DFT results

Ga3Sc5 (Pbam), non-spin-polarized by r²SCAN+rVV10 -> calculated electronic band gap 0.00 eV
Sn16Zn15HfSb16P16 (P1) by r²SCAN+rVV10 -> net spin moment 0.00 μB/atom
Ti2HfO (Cmmm), (001) face by r2SCAN -> specific surface energy 2.53 J m-2
MgCaS2 (R-3m) by HSE06 -> calculated electronic band gap 3.77 eV
ZnLaCsTe3 (Cmcm) by r²SCAN+rVV10 -> mass density 5.22 g/cm^3, energy above the lowest-energy combination of other phases -3 meV atom⁻¹, cohesive energy Ec 3.72 eV atom⁻¹; vs lab value: density 5.248 g/cm³ (orthorhombic, 153 K, calculated from X-ray cell)
CIPS (InCuP2S6) (Cc) by HSE06 -> calculated electronic band gap 2.61 eV
Cu2OsHf3 (P4/mmm) by r2SCAN -> shear modulus μ 69 GPa, Young's modulus 182 GPa
C49 HfSi2, compare: mixture by LDA -> LDA-calculated energy gap 0.00 eV; vs lab value: band gap 0 eV (metallic, no gap)
ordered Ta2.5Nb0.5C2 (C2/m), (11-1) face by PBEsol -> workfunction 3.63 eV
Zr31CrN32 (Pm-3m), non-spin-polarized by r2SCAN -> E_form -1.88 eV atom⁻¹
BiNbO4 (Pbcn) by G0W0@r²SCAN (with r²SCAN's spin-orbit coupling added) -> calculated direct QP gap (G₀W₀+SOC) 3.70 eV, calculated offset of the smallest direct gap above the band gap in G0W0 with SOC 0.10 eV
Re2CaO8 (P-3m1) by r2SCAN -> volume 18.7 Å³ per atom
CrVO4-type VPO4 by r²SCAN+U+rVV10 -> maximum local magnetic moment 1.52 μ_B, magnetization 0.00 T, lowest energy among non-FM spin configurations, referenced to FM -25 meV per magnetic atom; vs lab value: ordered moment 0.8 μB (for V, at 2 K, by neutron diffraction, on a powder)
ZrCs2As2 (Ibam), (110) face by r2SCAN -> specific surface energy 0.20 J m-2
Ga2CaTe4 (I422) by r²SCAN+rVV10 -> E_form -0.79 eV atom⁻¹
Heusler SnTiRu2 by r2SCAN -> E_form -0.65 eV atom⁻¹
WC-type TaN, (11-20) face by PBEsol -> specific surface energy 3.45 J m-2
In4AgCa (Cmcm), (150) face by r2SCAN -> workfunction 3.86 eV
ZnHfO3 (R-3), (0001) surface by r2SCAN (remark: on (0001), nearest to O and Zn) -> r2SCAN H2(g) dissociative chemisorption barrier 0.718 eV, r2SCAN activation energy for dissociation of adsorbed H2 0.81 eV, r2SCAN transition-state energy for H2 dissociation 0.72 eV, dissociative chemisorption energy of H2 with fragments on neighbouring sites at the r²SCAN level 0.13 eV
Cd5OS4 (I-4m2) by diffusion Monte Carlo on cohesion (with LDA's fixed nodes, against r²SCAN+rVV10) -> diffusion Monte Carlo correction to the cohesive energy -0.22 eV atom⁻¹
Er2Ge2O7 (Fd-3m) by HSE06 (remark: 4f moments left out) -> net spin moment 0.00 μB/atom
InHg2AgS4 (Cm), Na_Hg center by a hydrogen-like model (on r²SCAN+rVV10's band mass) (remark: a hydrogen-like estimate) -> acceptor ionization energy 0.02 eV, trap depth of the deepest defect level, relative to the nearest band edge 0.02 eV
NaLuO2 (R-3m) by r2SCAN -> bulk modulus B0 98 GPa
Co5Ir4 (I4/mmm) by r2SCAN -> E_form 0.07 eV atom⁻¹
spinel ZnGa2O4 (Fd-3m) by r²SCAN, without spin-orbit coupling, over all directions -> CBM effective mass 0.27 m_e
GaZn (Cmcm), Ne_i center by r2SCAN (remark: for that concentration alone, with the framework broken) -> binding energy (BE) of one additional Ne atom -1.58 eV
Ni2Zr2Hf3 (C2/m) by r2SCAN -> mass density 10.33 g/cm^3, energy above the lowest-energy combination of other phases 33 meV atom⁻¹, cohesive energy Ec 5.95 eV atom⁻¹, Fermi-level density of states 0.80 per eV per atom
Nb3MnS6 (P6322) by r2SCAN -> mass density 4.73 g/cm^3, energy above the lowest-energy combination of other phases -16 meV atom⁻¹, cohesive energy Ec 5.35 eV atom⁻¹, Fermi-level density of states 0.33 per eV per atom; vs lab value: density 4.78 g/cm³ (X-ray)
Sr6ZnHfB6O18 (R-3) by HSE06 -> calculated electronic band gap 6.45 eV
CrAl15Y16O48 (P-1), (120) face by r2SCAN -> specific surface energy 1.68 J m-2
InAsTe3 (Cm) by r²SCAN+rVV10 -> mass density 6.38 g/cm^3, cohesive energy Ec 2.82 eV atom⁻¹
spinel Ni2GeO4 by r²SCAN+U (remark: without LO-TO splitting) -> highest optical phonon frequency at Γ 755 1/cm